PBEsol predicts that V4C3 (space group R-3m) has a phonon resistivity ρ_ph perpendicular to c at T = 300 K of 24.44 uOhm cm, a phonon contribution to the c-axis resistivity at 300 K of 50.00 uOhm cm, a dimensionless electron–phonon coupling λ_el-ph of 0.292 and an electronic mean free path at T = 300 K of 5.660 nm. r²SCAN predicts that Cu3Sn (space group #194) has a phonon resistivity ρ_ph perpendicular to c at T = 300 K of 7.752 uOhm cm, a phonon contribution to the c-axis resistivity at 300 K of 6.540 uOhm cm, a dimensionless electron–phonon coupling λ_el-ph of 0.315 and an electronic mean free path at T = 300 K of 14.23 nm. Experiment gives Cu3Sn (Cmcm) a resistivity of 8.93 μΩ cm (polycrystal, 295 K, van der Pauw). Experiment gives Cu3Sn (phase not stated) a resistivity of 8.93 μΩ cm (298 K). PBEsol gives Ti3MoAl2 (space group P-3m1) (remark: doubtful) a phonon resistivity ρ_ph perpendicular to c at T = 300 K of 61.05 uOhm cm, a phonon contribution to the c-axis resistivity at 300 K of 71.78 uOhm cm, a dimensionless electron–phonon coupling λ_el-ph of 0.172 and an electronic mean free path at T = 300 K of 7.913 nm. r²SCAN predicts that MgZrGa2 (space group #123) has a phonon resistivity ρ_ph perpendicular to c at T = 300 K of 9.685 uOhm cm, a phonon contribution to the c-axis resistivity at 300 K of 8.128 uOhm cm, a dimensionless electron–phonon coupling λ_el-ph of 0.222 and an electronic mean free path at T = 300 K of 17.29 nm. r²SCAN predicts that MgWRu2 (space group #123) has a phonon resistivity ρ_ph perpendicular to c at T = 300 K of 11.71 uOhm cm, a phonon contribution to the c-axis resistivity at 300 K of 39.08 uOhm cm, a dimensionless electron–phonon coupling λ_el-ph of 0.363 and an electronic mean free path at T = 300 K of 20.10 nm. r²SCAN predicts that HfNbMo2 (space group #123) has a phonon resistivity ρ_ph perpendicular to c at T = 300 K of 15.80 uOhm cm, a phonon contribution to the c-axis resistivity at 300 K of 16.66 uOhm cm, a dimensionless electron–phonon coupling λ_el-ph of 0.931 and an electronic mean free path at T = 300 K of 4.445 nm. PBEsol gives Hf2V3NbN6 (space group #187) (using the Hf2Ta3NbN6 cell parameters) a phonon resistivity ρ_ph perpendicular to c at T = 300 K of 39.42 uOhm cm, a phonon contribution to the c-axis resistivity at 300 K of 170.3 uOhm cm, a dimensionless electron–phonon coupling λ_el-ph of 0.315 and an electronic mean free path at T = 300 K of 4.217 nm. r²SCAN predicts that SrAlPd2Ga (space group #119) (using the SrMgPd2Ga cell parameters) has a phonon resistivity ρ_ph perpendicular to c at T = 300 K of 10.40 uOhm cm, a phonon contribution to the c-axis resistivity at 300 K of 32.57 uOhm cm, a dimensionless electron–phonon coupling λ_el-ph of 0.421 and an electronic mean free path at T = 300 K of 9.092 nm. r²SCAN gives WMo2 (space group P4/nmm) a phonon resistivity ρ_ph perpendicular to c at T = 300 K of 5.930 uOhm cm, a phonon contribution to the c-axis resistivity at 300 K of 6.261 uOhm cm, a dimensionless electron–phonon coupling λ_el-ph of 0.366 and an electronic mean free path at T = 300 K of 13.44 nm. PBEsol predicts that SrPtP (space group #194) (remark: doubtful) has a phonon resistivity ρ_ph perpendicular to c at T = 300 K of 25.18 uOhm cm, a phonon contribution to the c-axis resistivity at 300 K of 428.8 uOhm cm, a dimensionless electron–phonon coupling λ_el-ph of 0.682 and an electronic mean free path at T = 300 K of 4.193 nm. r²SCAN gives Ru4RhAl5 (space group #123) a phonon resistivity ρ_ph perpendicular to c at T = 300 K of 7.866 uOhm cm, a phonon contribution to the c-axis resistivity at 300 K of 12.43 uOhm cm, a dimensionless electron–phonon coupling λ_el-ph of 0.347 and an electronic mean free path at T = 300 K of 9.695 nm. r²SCAN predicts that Ta3VW2C3 (space group #156) has a phonon resistivity ρ_ph perpendicular to c at T = 300 K of 23.49 uOhm cm, a phonon contribution to the c-axis resistivity at 300 K of 24.91 uOhm cm, a dimensionless electron–phonon coupling λ_el-ph of 0.385 and an electronic mean free path at T = 300 K of 6.781 nm.